Calculated properties

[r2SCAN] trigonal La2AgPO2 (space group P3m1, trigonal): net magnetic moment μ = 0.00 μB per atom
[r2SCAN] Mg2RhB6 (space group Pbam): shear modulus = 143 GPa, Young's modulus = 344 GPa
[r2SCAN] monoclinic Ni3Pd (space group C2/m, monoclinic): cell volume per atom = 11.8 Å³/atom
[r2SCAN] BeAl2SiN4 (space group Pmn21): volumetric mass density = 3.25 g/cm^3, energy above the convex hull of competing phases = 26 meV per atom, cohesive energy = 5.84 eV per atom
[r2SCAN] cubic Ge5S6 (space group F-43m, cubic), (110) surface: γ_surf = 0.40 J/m^2
[r2SCAN] MnGa6 (space group P21/m): net magnetic moment μ = 0.00 μB per atom
[r2SCAN] tetragonal Ti2WO (space group P4/nmm, tetragonal), (112) surface (remark: perhaps lowered by a distortion): γ_surf = 2.55 J/m^2
[r2SCAN] tetragonal Ca2SnTe3 (space group I4/mmm, tetragonal): cell volume per atom = 32.6 Å³/atom
[r2SCAN+U] orthorhombic NiHfTiO5 (space group Pnma, orthorhombic): formation enthalpy = -2.93 eV per atom
[r2SCAN] orthorhombic K2SnO2 (space group P2_12_12_1, orthorhombic): formation enthalpy = -1.56 eV per atom
[r2SCAN] rhombohedral Tl3Sb3O11 (space group R-3, rhombohedral): cell volume per atom = 13.1 Å³/atom
[r2SCAN] rhombohedral Cs8NaLi3Ge12As4 (space group R3, rhombohedral): shear modulus = 10 GPa, Young's modulus = 25 GPa
[r2SCAN] TaNbC2 (space group P63/mmc), (10-10) surface: work function Φ = 3.50 eV
[RPBE against the same mixture relaxed again] MgHf4Nb6Sn4C8 (space group P2/m), compare: mixture: ΔE_RPBE vs. competing-phase mixture = 30 meV per atom
[r2SCAN+rVV10] trigonal GdIn13Se21 (space group P3, trigonal): volumetric mass density = 5.95 g/cm^3, energy above the convex hull of competing phases = 30 meV per atom, cohesive energy = 3.48 eV per atom
[r2SCAN+rVV10] trigonal PbSn3O8 (space group P-3m1, trigonal), (0001) surface: E_vac − E_VBM (semilocal DFT) = 8.41 eV, semilocal EA = 6.65 eV
[vdW-DF-cx] hexagonal Y2Sc2O4(OH)2Se (space group P6_3/mmc, hexagonal): net magnetic moment μ = 0.00 μB per atom
[learned potential, on a structure that it relaxed and DFT didn't] cubic Y4Rh3Pt9 (space group Pm-3m, cubic), (111) surface: MLIP adsorption energy of H (MLIP-relaxed structure, no DFT relaxation) = -0.80 eV
[r2SCAN] orthorhombic HfIrZn (space group Cmcm, orthorhombic), (041) surface: work function Φ = 3.63 eV
[r2SCAN] Zr17N18 (space group R-3m) (remark: the magnetic order is undecided): maximum local moment m_max = 0.11 μB, magnetisation μ0M = 0.03 T, absolute spin polarisation at the Fermi level = 36 %
[vdW-DF-cx] monoclinic HfTe3 (space group P2_1/m, monoclinic), (10-3) surface (remark: perhaps lowered by a distortion): γ_surf = 0.35 J/m^2
[r2SCAN] hexagonal CaTbPd2P2 (space group P6_3/mmc, hexagonal), (11-28) surface: work function Φ = 3.90 eV
[r2SCAN] orthorhombic BeIn2O4 (space group Pnma, orthorhombic), (111) surface (remark: may be polar): γ_surf = 1.52 J/m^2
[r2SCAN] cubic Ni6Ga2O7 (space group Fm-3m, cubic): volumetric mass density = 6.86 g/cm^3, energy above the convex hull of competing phases = 386 meV per atom, cohesive energy = 4.49 eV per atom, N(EF) = 0.28 per eV per atom
[r2SCAN] Cu3ZnAl2 (space group P-3m1): volumetric mass density = 6.76 g/cm^3, energy above the convex hull of competing phases = 21 meV per atom, cohesive energy = 3.58 eV per atom, N(EF) = 0.15 per eV per atom
[r2SCAN] orthorhombic NaRh2O4 (space group Pmmn, orthorhombic): cell volume per atom = 12.7 Å³/atom [measured: NaRh2O4 (Pnma): volume = 10.51 Å³/atom (diffraction)]
[PBEsol] Cr2GeC MAX phase (space group P6_3/mmc, hexagonal) (remark: the magnetic order is undecided): maximum local moment m_max = 0.47 μB, magnetisation μ0M = 0.00 T, absolute spin polarisation at the Fermi level = 0.00 %, energetic preference for ferromagnetism over the lowest-lying alternative ordering = -3 meV per magnetic atom
[HSE06] full-Heusler Fe2TiGe (space group Fm-3m, cubic): calculated Eg^dir = 1.79 eV, calculated electronic band gap Eg with SOC included = 1.74 eV
[r2SCAN] trigonal TlScTeO6 (space group P321, trigonal), (11-21) surface (remark: may be polar): γ_surf = 1.14 J/m^2
[r2SCAN] trigonal LaTaNi2Si2 (space group P-3m1, trigonal): shear modulus = 68 GPa, Young's modulus = 174 GPa
[r2SCAN] monoclinic Hf2ZrTa2Fe2Os5Ir3Al5 (space group C2, monoclinic), (123) surface, spin-restricted (remark: may be polar): γ_surf = 2.80 J/m^2
[r2SCAN] Zr3Nb2MnGe3 (space group Immm): shear modulus = 74 GPa, Young's modulus = 187 GPa